C$_2$HgN$_2$ (I-42d), under 0.5 GPa by PET-OMAD-S+D3(BJ) (machine-learned potential) => volume 18.8 Å³/atom [experiment: C2HgN2 (I-42d) at ambient pressure: volume = 20.90 Å³/atom (diffraction)]